gray Se: calculated and measured properties

Direct gap. Calculations give 1.81 eV with HSE06 hybrid DFT, 0.98 eV with SOGGA, 2.08 eV with GW (G0W0@HSE06), 1.28 eV with r2SCAN+D3(BJ), 1.81 eV with GW (G0W0@r2SCAN), 1.11 eV with TPSS, 1.88 eV with GW (G0W0@PBE), 0.97 eV with PBEsol+SOC, 1.33 eV with r2SCAN+D4, 1.13 eV with PBE+SOC, 7.81 eV with Hartree-Fock, 1.19 eV with DFT (PBE), 1.69 eV with GLLB-SC and 1.10 eV with DFT (PBEsol). Measurements give 1.95 eV (smallest direct gap, at an unstated temperature).

Debye temperature. Calculations give 146.5 K with LAK, 141.1 K with r2SCAN meta-GGA, 142 K with PET-MAD-S 1.6+D3(BJ) (machine-learned potential), 170 K with r2SCAN+rVV10, 110.4 K with PET-MAD-S 1.6 (machine-learned potential), 135.6 K with DFT (PBE) and 126.3 K with PET-OMat-S (machine-learned potential). Measurements give 151.7 K (hexagonal, calorimetric), 152 K (in the low-temperature limit), 151.9 K (hexagonal, from elastic constants, from measured room-temperature elastic constants) and 150 K (hexagonal, determined at low temperature).

Lattice constant a. Calculations give 4.297 Å with r2SCAN+rVV10, 4.506 Å with DFT (PBE), 4.568 Å with HSE06+D3, 4.325 Å with r2SCAN+D3(BJ) and 4.227 Å with rVV10. Experiment gives 4.364 Å (hexagonal, 299 K, X-ray diffraction).

C33. Calculations give 70.96 GPa with DFT (PBE), 81.14 GPa with r2SCAN meta-GGA, 59.69 GPa with PET-OMat-S (machine-learned potential), 68.3 GPa with PET-MAD-S 1.6+D3(BJ) (machine-learned potential), 59.44 GPa with PET-MAD-S 1.6 (machine-learned potential), 70.62 GPa with PET-OMat-S+D3(BJ) (machine-learned potential), 78.13 GPa with LAK, 90.3 GPa with r2SCAN+rVV10, 74.13 GPa with MS2 and 90.1 GPa with r2SCAN+rVV10 and r2SCAN. In the lab it is 74.1 GPa (hexagonal, single crystal, 300 K) and 76.1 GPa (trigonal, single crystal, 298 K).

Pressure slope of the gap. Calculations give -197 meV/GPa with r2SCAN+rVV10. Measurements give -200 meV/GPa.

Density. Calculations give 4.88 g/cm³ with r2SCAN+rVV10, 4.514 g/cm³ with r2SCAN meta-GGA, 4.436 g/cm³ with HSE06+D3, 4.83 g/cm³ with r2SCAN+D3, 4.43 g/cm³ with DFT (PBE) and 4.854 g/cm³ with r2SCAN+D3(BJ). Experiment gives 4810 kg/m³, or 4.81 g/cm³ (grey) and 4.8 g/cm³ (hexagonal, 300 K).

Lattice constant c. Calculations give 5.021 Å with r2SCAN+D3(BJ), 5.037 Å with r2SCAN+rVV10, 4.898 Å with HSE06+D3, 5.049 Å with DFT (PBE), 4.992 Å with r2SCAN meta-GGA and 5.188 Å with rVV10. Experiment gives 4.96 Å (γ), 4.95 Å (298 K, crystalline) and 4.89 Å (diffraction).

Volume. Calculations give 29.52 Å³/atom with HSE06+D3, 27.14 Å³/atom with r2SCAN+D3, 29.85 Å³/atom with PET-OMat-S (machine-learned potential), 31.35 Å³/atom with LAK, 29.85 Å³/atom with PBE+SOC, 29.02 Å³/atom with r2SCAN meta-GGA, 25.09 Å³/atom with HSE06+D3(BJ), 29.44 Å³/atom with MS2, 29.45 Å³/atom with vdW-DF2, 29.6 Å³/atom with DFT (PBE), 26.76 Å³/atom with rVV10, 28.21 Å³/atom with RPBE+D3, 28.7 Å³/atom with rSCAN and 31.24 Å³/atom with PET-MAD-S 1.6 (machine-learned potential). Experiment gives 27.26 Å³/atom (diffraction), 27.10 Å³/atom (diffraction) and 26.10 Å³/atom (diffraction).

Cohesive energy. Calculations give 2.596 eV/atom with AFQMC, 2.37 eV/atom with the RPA on formation and cohesion (on r2SCAN's orbitals), 2.53 eV/atom with r2SCAN meta-GGA, 2.69 eV/atom with r2SCAN+rVV10, 2.43 eV/atom with diffusion Monte Carlo on cohesion (with LDA's fixed nodes) and 2.62 eV/atom with DFT (PBE). Measurements give 54 kcal/mol, or 2.34 eV per atom (heat of formation of gaseous atoms) and 227.1 kJ/mol, or 2.354 eV per atom (enthalpy of atomisation).

Poisson's ratio. Calculations give 0.254 with PET-OMat-S+D3(BJ) (machine-learned potential), 0.203 with PET-OMat-S (machine-learned potential), 0.295 with LAK, 0.224 with DFT (PBE), 0.26 with r2SCAN+rVV10, 0.27 with r2SCAN meta-GGA, 0.331 with MACE-MPA-0 (machine-learned potential), 0.25 with PET-MAD-S 1.6 (machine-learned potential), 0.249 with MS2, 0.239 with PET-MAD-S 1.6+D3(BJ) (machine-learned potential), 0.232 with rev-vdW-DF2, 0.343 with MACE-MPA-0+D3(BJ) (machine-learned potential) and 0.263 with r2SCAN+D3(BJ). Experiment gives 0.27 (from measured elastic constants, ultrasonic).